DFT results

orthorhombic ruthenium tungsten oxide RuWO5 [Amm2, orthorhombic]
functional: PET-MAD-S 1.6 (machine-learned potential)
mean atomic volume: 12.9 Å³/atom

Sr2Cu2CdO2S2 [I4/mmm]
functional: AM05
mean atomic volume: 16.8 Å³/atom

orthorhombic SrCaCdAsSb [Cmc2_1, orthorhombic], +1% uniaxial strain along [100]
functional: HSE06 hybrid DFT
mean atomic volume: 29.8 Å³/atom

rhombohedral Sn2Ge3S2Se3 [R3m, rhombohedral], at 2 GPa
functional: r2SCAN meta-GGA
mean atomic volume: 23.0 Å³/atom

B5P2As2Sb [R3m]
functional: r2SCAN meta-GGA
mean atomic volume: 13.7 Å³/atom

orthorhombic SrGaAlTeSe3 [Aem2, orthorhombic]
functional: r2SCAN meta-GGA
mean atomic volume: 28.9 Å³/atom

tetragonal In4GaP4As [I-4m2, tetragonal], at 1 GPa
functional: HISS
mean atomic volume: 24.3 Å³/atom

cubic Ni4SnSiO8 [F-43m, cubic], at 2 GPa
functional: r2SCAN+rVV10
mean atomic volume: 10.0 Å³/atom

monoclinic Sn2Ge2SSe3 [Pm, monoclinic]
functional: r2SCAN+rVV10
mean atomic volume: 24.8 Å³/atom

Zn2SnSe4 [I-4]
functional: r2SCAN meta-GGA
mean atomic volume: 25.6 Å³/atom

inverse perovskite Ba3PbO [Pm-3m]
functional: PBEsol+D3
mean atomic volume: 31.5 Å³/atom
experiment: volume 32.54 Å³/atom (diffraction)

CsAgPo [P4/nmm]
functional: PET-MAD-S 1.6 (machine-learned potential)
mean atomic volume: 38.0 Å³/atom

orthorhombic CO2 [Pnma, orthorhombic], at 1 GPa
functional: rVV10
mean atomic volume: 13.0 Å³/atom
experiment: CO2 (Pa-3) at ambient pressure: volume 14.82 Å³/atom (150 K, diffraction)

tetragonal In2Al2PAs3 [P-4m2, tetragonal]
functional: r2SCAN meta-GGA
mean atomic volume: 24.9 Å³/atom

tetragonal intermetallic MgTaRh2 [I4/mmm, tetragonal]
functional: r2SCAN+SOC
mean atomic volume: 15.2 Å³/atom

defect chalcopyrite CdIn2Te4, at 4 GPa
functional: r2SCAN meta-GGA
mean atomic volume: 32.4 Å³/atom
experiment: CdIn2Te4 (I-4) at ambient pressure: volume 34.10 Å³/atom (diffraction)